Simulation summary

formula & space group & system & experiment & method & remark & result \\
\hline
Cs3In5Cl12 & Im-3m & (221) surface & - & r2SCAN+rVV10 & perhaps lowered by a distortion & surface energy σ 0.12 J m⁻² \\
ScAlO3 & P63/mmc & (10-11) surface & - & r²SCAN & - & surface energy σ 1.62 J m⁻² \\
trigonal Mg2LuCsSe4 & P-3m1 & temperature: 300, mass of: Cs, mass: 39.1 & - & Boltzmann equation in PET-MAD, on a structure that the potential relaxed and DFT didn't, with Cs's mass set to 39.1 & - & wave-like tunneling fraction of κ_L at 300 K from the Boltzmann transport equation with a machine learning potential and one element's atomic mass altered 2.00 %; four-phonon scattering fraction for heat-carrying phonons at 300 K (BTE, MLIP, one element's mass changed) 9.0 %; κ-weighted median phonon MFP at 300 K with mass substitution on one element (Boltzmann transport, ML force field) 29.6 nm; a-axis lattice thermal conductivity at 300 K (BTE, machine-learned potential, atomic mass of one element modified) 6.63 W/m-K; κ_ph,b (300 K, BTE with an ML potential, modified mass for one atomic species) 6.63 W/m-K; c-axis lattice thermal conductivity κ_l at T = 300 K from Boltzmann transport with a machine-learning force field (MLFF) and a modified mass for one atomic species 1.81 W/m-K \\
orthorhombic MoYB4 & Pbam & - & volume 10.51 Å³/atom (diffraction) & r2SCAN+rVV10 & - & V/N 10.5 Å^3/atom \\
rhombohedral Be6Cu5Li2 & R-3m & (0001)-oriented surface & - & r²SCAN & - & surface energy σ 1.33 J m⁻² \\
MoSeS & P-3m1 & - & - & TASK & - & computed energy difference ΔE_g between the smallest direct and fundamental band gaps in TASK 0.75 eV \\
monoclinic Mo3Ta2Sc2Ca3O20 & C2/c & - & - & HSE & - & total magnetic moment per atom 0.00 Bohr magnetons per atom \\
SrMg3SnN4 & P42/m & gap: HSE06, wavelength: 193, period: 100, width: 30, height: 150 & - & r2SCAN with the gap of HSE06, with independent particles & - & n_film(193 nm) 2.22; imaginary refractive index k of the film at 193 nm 1.06 \\
monoclinic Lu2Si2O7 & P2_1/c & temperature: 300 & Lu2Si2O7 (C2/m): thermal conductivity 8.7 W/(m K) (polycrystal, 295 K, steady-state thermoreflectance) & r²SCAN & - & lattice contribution to the thermal conductivity at 300 K, maximized over direction (Boltzmann equation, r2SCAN functional) 7.77 W/m-K; mean κ_lat at 300 K with no phonon–isotope scattering (r2SCAN phonon BTE) 6.63 W/m-K; τ_4ph⁻¹/τ_tot⁻¹ for heat-carrying modes (r2SCAN-BTE, T = 300 K) 9.1 %; Λ at κ_cum/κ_L = 0.5 (r2SCAN phonon BTE, 300 K) 66.1 nm; lattice thermal conductivity κ_a at 300 K from r2SCAN BTE calculations 7.10 W/m-K; b-axis lattice thermal conductivity at 300 K from the Boltzmann transport equation with r2SCAN 6.05 W/m-K \\
orthorhombic HfLa2O5 & Pnma & - & - & r²SCAN & - & total magnetic moment per atom 0.00 Bohr magnetons per atom \\
(NO)(BF4) & Pnma & - & - & HSE & - & computed minimum direct band gap 4.99 eV \\
cubic NbGaSrBaO6 & F-43m & - & - & PBE0 & - & computed energy band gap 5.70 eV \\